## ordered Zr0.5Ti0.5Ta (F-43m)
DFT-r2SCAN results
interband part of Im ε(ω) at a photon energy of 0.5 eV: 67
interband part of Im ε(ω) at a photon energy of 0.75 eV: 43
interband part of Im ε(ω) at a photon energy of 1 eV: 38
interband part of Im ε(ω) at a photon energy of 1.25 eV: 28
interband part of Im ε(ω) at a photon energy of 1.5 eV: 15
interband part of Im ε(ω) at a photon energy of 2 eV: 10

## C9H14CdN3NaO10 (P-1)
r2SCAN+rVV10 shifted to the HSE06 gap results
direct-transition absorption onset at α = 1 × 10⁴ cm⁻¹: 6.38 eV
calculated absorption onset energy minus bandgap: 0.10 eV
direct-transition absorption onset at α = 10 × 10⁴ cm⁻¹: 6.48 eV
linear absorption coefficient (direct transitions, 589 nm): 0.00 per μm
ideal PCE at 0.5 μm absorber thickness (direct transitions only): 0.0 %

## MgHf4Te8 (R-3m)
r2SCAN+rVV10 results
Hf 5d projected DOS at the Fermi level (states/eV per Hf atom): 0.91
Te 5s projected DOS at the Fermi level (states/eV per Te atom): 0.007
Te 5p projected DOS at the Fermi level (states/eV per Te atom): 0.092

## MgMnV2O6 (Cm)
r2SCAN+U results
average spin moment m_s per Mn site including the moments it induces: 5 μ_B

## TiTa2NbC4 (P2/m)
DFT-r2SCAN results
C44: 246 GPa
C55: 245 GPa
C66: 221 GPa
C15: -37.4 GPa
C25: 34.4 GPa
C35: -0.5 GPa

## Sc8As3PSe4 (R-3m)
DFT-r2SCAN results
V_zz(As): -0.28 ×10²¹ V/m²
η_Q(As): 1
magnitude of C_Q(As): 2.12 MHz
highest ν_NQR(As): 1.22 MHz
V_zz(P): 0.24 ×10²¹ V/m²
η_Q(P): 0.00

## YMg3Cu8 (R3m)
DFT-r2SCAN results
Re(ε) at 633 nm: -13
ε″(633 nm): 12

## Na2Lu(CO3)(PO4) (P21/m)
DFT-r2SCAN results
energy separation between the two highest valence bands: 0.00 eV

## BaPd2SnS4 (C2), 119Sn Mössbauer spectrum
DFT-r2SCAN results
tin isomer shift referenced to SnO2 or CaSnO3: 1.49 mm/s
QS(Sn): -1.01 mm/s
V_zz(Sn): 10.9 ×10²¹ V/m²
η_Q(Sn): 0.87

## Y2PdSn4 (Amm2)
DFT-r2SCAN results
C11: 126 GPa
C12: 39.2 GPa
C13: 61.4 GPa
C22: 111 GPa
C23: 56.6 GPa
C33: 94.9 GPa

## Zr4Co3Ir (Pmmm)
DFT-r2SCAN results
plasma frequency: 4.26 eV
root-mean-square Fermi velocity: 4.49 ×10⁵ m/s
ρ_0 × λ: 13.0 ×10⁻¹⁶ Ω m²
minimum plasma energy ħω_p: 3.67 eV
highest plasma frequency ω_p in any direction: 4.79 eV
ρ × λ (best axis): 9.95 ×10⁻¹⁶ Ω m²

## Ni7SbAs2 (I4/mmm)
DFT-r2SCAN results
minimum Ni–As interatomic distance: 2.32 angstrom
d_NN(Ni–Ni): 2.60 angstrom
minimum Ni–Sb interatomic distance: 2.60 angstrom

## ordered Sr1.25Ca0.75Si (Pm)
DFT-r2SCAN results
minimum Ca–Si interatomic distance: 3.01 angstrom
minimum Sr–Si interatomic distance: 3.13 angstrom

## Ca3Cu2Ni(PO4)4 (P21)
r2SCAN+U results
calculated min. direct gap: 2.22 eV

## Lu2Si2O7 (P43212)
GW (G0W0@r2SCAN) results
calculated band gap: 8.0 eV
experiment: Lu2Si2O7 (C2/m): optical gap 7.15 eV (10 K, exciton peak in synchrotron VUV luminescence excitation)

## LaGaSi2 (P-3m1)
DFT-r2SCAN results
worst-axis ρ_0λ: 53.9 ×10⁻¹⁶ Ω m²

## CsRbLiI3 (Cmcm)
r2SCAN+rVV10 results
volume per atom: 42 Å³ per atom

## SrLa2Mg (Immm)
DFT-r2SCAN results
Sr 4d projected DOS at the Fermi level (states/eV per Sr atom): 0.69
La 5d projected DOS at the Fermi level (states/eV per La atom): 1.29
La 4f projected DOS at the Fermi level (states/eV per La atom): 0.085

## MnTa2Te6 (C2/m)
r2SCAN+rVV10 results
number of electrons in occupied 5p states per Te atom: 4.3
centre of gravity of the occupied Te 5p states with respect to the Fermi energy: -2.98 eV

## ordered Ti2Ge0.5Si0.5 (P4/mcc)
DFT-r2SCAN results
remark: metallic, and in good metals electrons carry most of the heat
B/G: 1.37
v_l: 7.44 km s⁻¹
v_t: 4.53 km s⁻¹
average acoustic velocity: 5.00 km s⁻¹
Debye temperature θ_D: 594 K
κ_min: 1.5 W/(m·K)

## Mg2NbPt3 (P4/mmm)
DFT-r2SCAN results
calculated band gap: 0.0 eV

## ScV2Ni9 (P4/mmm)
DFT-r2SCAN results
number of electrons in occupied 3d states per Sc atom: 2.1
centre of gravity of the occupied Sc 3d states with respect to the Fermi energy: -3.07 eV
number of electrons in occupied 3d states per V atom: 3.9
centre of gravity of the occupied V 3d states with respect to the Fermi energy: -2.94 eV
number of electrons in occupied 3d states per Ni atom: 8.8
centre of gravity of the occupied Ni 3d states with respect to the Fermi energy: -2.48 eV

## HgAuBr4 (C2/c)
DFT-HSE06 results
calculated band gap: 1.3 eV

## NiAgIn (Cmcm)
DFT-r2SCAN results
CIE 1976 lightness: 75
CIE a*: -1
yellowness (b*): -1
CIELAB chroma: 1